{"compound": "TlPbI3", "space_group": "Cmcm", "expt.": "band gap = 2.25 eV (single crystal)", "method": "HSE06 hybrid DFT", "calculated bandgap [eV]": 2.8}
{"compound": "Cu4 Ir1 Zn1", "space_group": "P6̄, no. 174", "method": "r2SCAN meta-GGA", "calculated bandgap [eV]": 0.0}
{"compound": "Ge2 N3 Na1", "space_group": "Imm2, no. 44", "method": "HSE06 hybrid DFT", "calculated bandgap [eV]": 2.5}
{"compound": "rubidium tetrabromopalladate", "space_group": "I4/mmm, no. 139", "method": "HSE06 hybrid DFT", "calculated bandgap [eV]": 2.8}
{"compound": "Gd1 Rh1 Si3", "space_group": "I4mm, no. 107", "method": "r2SCAN meta-GGA", "calculated bandgap [eV]": 0.0}
{"compound": "Sn2GeS6", "space_group": "P-31m", "method": "HSE06 hybrid DFT", "calculated bandgap [eV]": 2.0}
{"compound": "As1 Li1 O6 Te1", "space_group": "P312, no. 149", "method": "HSE06 hybrid DFT", "calculated bandgap [eV]": 4.7}
{"compound": "I4 Pd1 Rb2", "space_group": "P4/mmm, no. 123", "method": "HSE06 hybrid DFT", "calculated bandgap [eV]": 1.7}
{"compound": "As1 S1 Sr1 Ta1", "space_group": "P6₃mc, no. 186", "method": "HSE06 hybrid DFT", "calculated bandgap [eV]": 0.3}
{"compound": "Co1 Ir1 K2 S4", "space_group": "P2/m, no. 10", "method": "r2SCAN+rVV10", "calculated bandgap [eV]": 0.9}
{"compound": "Br1 P1 Th1", "space_group": "R3̄m, no. 166", "method": "HSE06 hybrid DFT", "calculated bandgap [eV]": 1.8}
{"compound": "Ca1 F8 Nd8 S9", "space_group": "Amm2, no. 38", "method": "r2SCAN meta-GGA", "remark": "4f levels left out", "calculated bandgap [eV]": 0.2}
{"compound": "Al2 Cd1 Te4", "space_group": "I4̄2m, no. 121", "method": "DD-r2SCANH with spin-orbit coupling", "calculated bandgap [eV]": 2.3}
{"compound": "BiAsO4", "space_group": "I41/a", "method": "HSE06 hybrid DFT", "calculated bandgap [eV]": 4.4}
{"compound": "AgInTe2", "space_group": "I-42d", "expt.": "band gap = 1.0 eV (approximate)", "method": "r2SCAN meta-GGA", "calculated bandgap [eV]": 0.6}
{"compound": "Ce1 H1 P1", "space_group": "P6₃/mmc, no. 194", "method": "HSE06 hybrid DFT", "calculated bandgap [eV]": 0.8}